{"compound": "Nb6V7", "space_group": "#166", "method": "r2SCAN+rVV10", "volume [Å³ per atom]": 15.6}
{"compound": "NbIr3", "space_group": "#221", "experiment": "volume 14.75 Å³/atom (diffraction)", "method": "PET-OMat-S (machine-learned potential)", "volume [Å³ per atom]": 15.2}
{"compound": "MgTe", "space_group": "F-43m", "experiment": "MgTe (P63mc): volume 32.42 Å³/atom (diffraction)", "method": "SevenNet-0 (machine-learned potential)", "volume [Å³ per atom]": 34.5}
{"compound": "Ta6NiAl", "space_group": "#200", "method": "HSE06 hybrid DFT", "volume [Å³ per atom]": 16.8}
{"compound": "Rb2TiBrCl5", "space_group": "#107", "system": "+0.75% uniaxial strain along [110]", "method": "HSE06 hybrid DFT", "volume [Å³ per atom]": 29.9}
{"compound": "Cs4AuH3", "space_group": "#69", "system": "Fmmm order", "method": "GGA-PBEsol", "volume [Å³ per atom]": 34.7}
{"compound": "GdMnRuSn2", "space_group": "#119", "method": "GGA-PBEsol", "volume [Å³ per atom]": 20.5}
{"compound": "orthorhombic ZnGeN2", "space_group": "#33", "system": "+2% uniaxial strain along [001]", "experiment": "unstrained ZnGeN2 (Pna21): volume 11.40 Å³/atom (diffraction)", "method": "r2SCAN meta-GGA", "volume [Å³ per atom]": 11.5}